First-principles data

* Zr2NbN3 (space group I4/mmm, tetragonal), +0.5% uniaxial strain along [001]: vdW-DF2 DOS within ~0.2 eV of E_F 0.411 states/eV per atom
* Ag2In4Sn (space group I4mm, tetragonal), +2.4% biaxial strain in the (100) plane, other dimensions held: r2SCAN DOS within ~0.2 eV of E_F 0.430 states/eV per atom
* Cd2FeClBr5 (space group P3m1), -2.25% biaxial strain in the (0001) plane: PBE+rVV10L DOS within ~0.2 eV of E_F 0.367 states/eV per atom, degree of spin polarisation around E_F -100 %, largest on-site spin moment 3.497 Bohr magnetons
* ordered W0.8Mo0.2N (space group Cm, monoclinic): PBE DOS within ~0.2 eV of E_F 0.541 states/eV per atom
* CdGeN2 (space group R3m, rhombohedral): PBE DOS within ~0.2 eV of E_F 0.111 states/eV per atom
* TaZrRuN3 (space group P-6, hexagonal): PBE DOS within ~0.2 eV of E_F 0.590 states/eV per atom
* WAg3 (space group I4/mmm, tetragonal): vdW-DF-cx DOS within ~0.2 eV of E_F 0.989 states/eV per atom, ⟨v_F⟩ 2.175 10⁵ m/s
* MgCu2 (space group I4/mmm, tetragonal), +1.5% uniaxial strain along [100]: PBE DOS within ~0.2 eV of E_F 0.323 states/eV per atom, ⟨v_F⟩ 10.40 10⁵ m/s, uniaxial stress (tension positive) -0.338 GPa
* WC (space group P6_3mc, hexagonal), -1% biaxial strain in the (0001) plane: PBEsol DOS within ~0.2 eV of E_F 0.406 states/eV per atom, total energy per atom referenced to zero strain 2.162 meV atom⁻¹, average of the two in-plane principal stresses (tension taken as positive) -2.405 GPa
* NiAg2Al5 (space group Pmm2), -2.4% biaxial strain in the (001) plane: PBE DOS within ~0.2 eV of E_F 0.401 states/eV per atom
* WTiSi2 (space group R-3m, rhombohedral): LDA DOS within ~0.2 eV of E_F 0.582 states/eV per atom, ⟨v_F⟩ 3.999 10⁵ m/s
* L10 FePt (space group P4/mmm, tetragonal): RPBE DOS within ~0.2 eV of E_F 0.693 states/eV per atom, ⟨v_F⟩ 4.914 10⁵ m/s, degree of spin polarisation around E_F -45.34 %, largest on-site spin moment 3.002 Bohr magnetons [expt.: ordered moment 2.8 μB (for Fe, by neutron diffraction, on a bulk sample)]
* Cd5ZnP2BiAs (space group Amm2, orthorhombic): r2SCAN+D3(BJ) DOS within ~0.2 eV of E_F 0.065 states/eV per atom
* TiNbCu2 (space group Pmm2), at 4 GPa: r2SCAN DOS within ~0.2 eV of E_F 0.661 states/eV per atom, ⟨v_F⟩ 4.052 10⁵ m/s
* GeSi4C4Sn (space group Imm2, orthorhombic), -1% biaxial strain in the (001) plane: GFN1-xTB (tight binding) DOS within ~0.2 eV of E_F 0.184 states/eV per atom, total energy per atom referenced to zero strain 2.104 meV atom⁻¹, average of the two in-plane principal stresses (tension taken as positive) -2.563 GPa
* Pt3CoGe2Si2 (space group Pm, monoclinic): PBE DOS within ~0.2 eV of E_F 0.291 states/eV per atom